Calculated properties

## monoclinic SiO2 [C2], -2% equibiaxial strain in (001)
GGA-PBE results
volume: 17.1 Å³/atom
observed: unstrained SiO2 (P3221): volume 12.55 Å³/atom (diffraction)